Simulation summary

When a sheet of NiCl$_2$ (on the lattice of ZnCl2) is calculated with PBE, the net magnetic moment is 0.7 μB/atom.
When Ge2CSe6 in C222 (at 3 GPa) is calculated with PBE, the volume is 28 Å³/atom.
We ran Tersoff (force field) on Ge$_5$Si$_9$ in R3m, no. 160 (-0.75% uniaxial strain along [0001]) and found that its volume is 21 Å³/atom.
When SbBr$_3$ in C2/m, no. 12 (-2.4% uniaxial strain along [100]) is calculated with PET-MAD-S 1.6+D3(BJ) (machine-learned potential), the volume is 33 Å³/atom. Measurements on unstrained SbBr3 (P212121) find a volume of 34.39 Å³/atom (diffraction).
When NiPtAsI in P3m1, no. 156 is calculated with PBE, the density is 9.364 g/cm³, the mean distance to the nearest neighbour is 2.579 Å, the lattice constant a is 3.815 Å and the mean distance from the Ni site to its 7 nearest neighbours is 2.618 Å.
We ran r²SCAN on Ba$_3$RuMn$_2$O$_9$ in Cm, no. 8 and found that its net magnetic moment is 0.1 μB/atom.
When 1T-SnSSe is calculated with r²SCAN+D3(BJ), the formation energy is -0.5 eV/atom.
We ran GFN1-xTB (tight binding) on Ge$_6$Si$_5$C in P3m1, no. 156 (-0.8% biaxial strain in the (11-20) plane) and found that its density of states within about 0.4 eV of the Fermi level is 0.148 states/eV per atom.
We ran HSE06@PBE on double perovskite MgBa$_2$TeO$_6$ and found that its calculated band gap is 3.5 eV.
When SnZnSe$_2$ in R$\bar{3}$m, no. 166 is calculated with PBE, the volume is 24 Å³/atom.
When Y$_2$AlSi$_2$ in Immm, no. 71 is calculated with PBEsol, the density of states within about 0.2 eV of the Fermi level is 0.472 states/eV per atom.
We ran PBE on PtFe2 in C2/m and found that its volume is 13 Å³/atom.
When AlB2-type HfB$_2$ in P6/mmm, no. 191 (+3% uniaxial strain along [0001], other dimensions held) is calculated with PBEsol, the density of states within about 0.2 eV of the Fermi level is 0.094 states/eV per atom, the energy relative to the unstrained cell is 12.13 meV/atom and the uniaxial stress, positive in tension is 13.20 GPa.
When SiHfCN in P4/mmm, no. 123 is calculated with MACE-MPA-0 (machine-learned potential), the elastic constant C44 is 66.17 GPa.
When ordered ZnS$_{0.5}$Te$_{0.5}$ in P3m1, no. 156 is calculated with PBE, the elastic constant C33 is 95.76 GPa, the elastic constant C44 is 16.82 GPa, the Poisson's ratio (Hill average) is 0.305, the longitudinal speed of sound in a polycrystal is 3.942 km/s, the transverse speed of sound in a polycrystal is 2.087 km/s and the elastic Debye temperature is 236.4 K.
We ran PBEsol on ordered Hf$_{0.5}$Zr$_{0.5}$O$_2$ in R$\bar{3}$m, no. 166 (at 4.5 GPa) and found that its lowest optical phonon at the zone centre (negative if imaginary) is 112.8 cm⁻¹.
When Sr$_2$MnBiO$_6$ in Fm$\bar{3}$m, no. 225 is calculated with PET-OMat-S (machine-learned potential), the shear modulus (Hill average) is 60.62 GPa, the Young's modulus (Hill average) is 156.9 GPa, the elastic constant C11 is 224.4 GPa, the elastic constant C12 is 78.09 GPa and the elastic constant C44 is 53.45 GPa.
We ran PBE on B4 MgS (+1.6% biaxial strain in the (0001) plane, other dimensions held) and found that its energy relative to the unstrained cell is 4.193 meV/atom and its mean in-plane stress, positive in tension is 1.974 GPa.
When Al$_3$B$_5$N$_8$ in Cm, no. 8 is calculated with PBEsol, the mean electron effective mass is 0.42 m_e.
When LiBiS$_2$ in P3m1, no. 156 (at 6 GPa) is calculated with PBEsol, the density is 4.990 g/cm³, the mean distance to the nearest neighbour is 2.557 Å and the mean distance from the Li site to its 4 nearest neighbours is 2.590 Å.
We ran LDA on ScAlO$_3$ in Pm$\bar{3}$m, no. 221 and found that its volume is 9 Å³/atom. Experiment gives ScAlO3 (Pnma) a volume of 9.30 Å³/atom (293 K, diffraction).
When ordered Hg$_{0.5}$Zn$_{0.5}$Te in P$\bar{4}$m2, no. 115 (+3% biaxial strain in the (110) plane) is calculated with PBE, the calculated band gap is 0.0 eV.
When GeAl$_2$HfO$_6$ in P4/mmm, no. 123 is calculated with WC, the hole mass (harmonic mean over directions) is 2.173 m_e.
We ran MACE-MPA-0 (machine-learned potential) on Ta$_3$Mo$_3$N$_4$ in P4mm, no. 99 and found that its volume is 12 Å³/atom.
We ran HSE06 on SrPbZr$_2$O$_6$ in P4/mmm, no. 123 and found that its calculated band gap is 4.4 eV.
We ran PET-OMat-S (machine-learned potential) on C$_5$Si in P3m1, no. 156 (+1.5% biaxial strain in the (0001) plane) and found that its energy relative to the unstrained cell is 7.003 meV/atom and its mean in-plane stress, positive in tension is 9.991 GPa.
When Ti5S2Se8 in P-3m1 (on the lattice of Hf5S2Se8) is calculated with PBE+D3(BJ), the mean distance to the nearest neighbour is 2.567 Å and the mean distance from the Ti site to its 6 nearest neighbours is 2.579 Å.
We ran PET-OMat-S (machine-learned potential) on Pd4GeSi in C2/m (remark: doubtful) and found that its lowest optical phonon at the zone centre (negative if imaginary) is 93.48 cm⁻¹.
When Ga$_6$P$_4$AsSb in Cm, no. 8 is calculated with SevenNet-0 (machine-learned potential), the elastic Debye temperature is 291.7 K.
We ran PBEsol on ordered Hf$_{0.25}$Zr$_{0.75}$Se$_2$ in P4/mmm, no. 123 (at 5 GPa) and found that its lattice constant a is 4.524 Å, its lattice constant c is 12.79 Å, its density is 6.873 g/cm³, its mean distance to the nearest neighbour is 2.767 Å and its mean distance from the Se site to its 4 nearest neighbours is 2.770 Å.
We ran r²SCAN on Hf$_6$ZrC$_4$N$_3$ in R3m, no. 160 and found that its volume is 12 Å³/atom.
When Ca4Cr6WO16 in C2 is calculated with r²SCAN, the net magnetic moment is 0.0 μB/atom.